First-principles data

ZnSe (Fm-3m), at 8 GPa by DFT (r2SCAN) → length of lattice vector a 5.173 Å, mass per unit volume 6.927 g cm⁻³, mean distance to the closest neighbouring atom 2.586 Å, shortest center-to-vertex distance in the Zn coordination polyhedron 2.586 Å, longest Zn–neighbour distance in the first coordination sphere 2.586 Å, ΔV/V -7.887 % [experimental value: ZnSe (F-43m) at ambient pressure: density = 5.27 g/cm³ (Irtran 4)]
ordered In0.875Ga0.125Te0.375Se0.625 (P3m1) by MACE-MPA-0+D3(BJ) (machine-learned potential) (remark: without LO-TO splitting) → highest-frequency Γ mode without LO–TO splitting 234 cm-1
Co3PtN (P-4m2) by PBEsol+SOC (remark: not the ground state) → mean density of states in a window of roughly ±0.4 eV centred on E_F 1.642 states/eV per atom, maximum spin magnetic moment on a single atom 1.038 μB, highest atom-resolved orbital moment m_L in absolute value 0.042 μB
Cu2Cr2SbS6 (C2/m), spins up-up-down by DFT (r2SCAN) → net spin moment 0.13 μ_B/atom
Mo3Al2C (P4132), +3% biaxial strain in the (110) plane by PET-MAD-S 1.6 (machine-learned potential) → volume per atom 13.9 A^3/atom
Ni2Pt2PdMn (P2/m), on the lattice of MnFePt2Ni2 by DFT (PBEsol) → mean distance to the closest neighbouring atom 2.538 Å, average Pd-site bond length (12 nearest neighbors) 2.610 Å
ordered SnS0.4Se0.2Te0.4 (I4mm) by evGW0@r²SCAN (remark: doubtful) → onset of the high-absorption region (α ≥ 10/μm) 0.568 eV
VMoO2 (R-3m) by DFT (PBEsol) → enthalpy of formation -1.63 eV per atom
Co4AgAl5 (P4/mmm) by PBEsol+SOC → mean density of states in a window of roughly ±0.2 eV centred on E_F 0.515 states/eV per atom, maximum spin magnetic moment on a single atom 0.015 μB
In2ScSiS2 (C2/c), at 1 GPa by PET-OMat-S (machine-learned potential) → volume per atom 22.0 A^3/atom
WK4O5 (I4), -1% biaxial strain in the (110) plane by r²SCAN-L → computed bandgap 3.45 eV
Pt2RuW2Si4 (P3m1) by WC → mean density of states in a window of roughly ±0.2 eV centred on E_F 0.413 states/eV per atom
NbLa3O7 (Cmcm) by DFT (r2SCAN) → computed smallest direct gap 3.475 eV
Ga2Ag2Pr (I4/mmm) by PBEsol+U+SOC → net spin moment 0.42 μ_B/atom
CO2 (P42/mnm) by MACE-MPA-0+D3(BJ) (machine-learned potential) (remark: doubtful: it relaxed to a cell whose proportions differ from the given one's by over 8%) → volume per atom 17.1 A^3/atom [experimental value: CO2 (Pa-3): volume = 14.82 Å³/atom (150 K, diffraction)]
ordered Ag2Cd0.5Hg0.5SnS2Se2 (P1) by hybrid DFT (HSE06) → length of lattice vector a 7.382 Å, unit cell dimension b 7.414 Å, lattice constant c 8.322 Å, mass per unit volume 5.591 g cm⁻³, mean distance to the closest neighbouring atom 2.505 Å, shortest center-to-vertex distance in the Sn coordination polyhedron 2.420 Å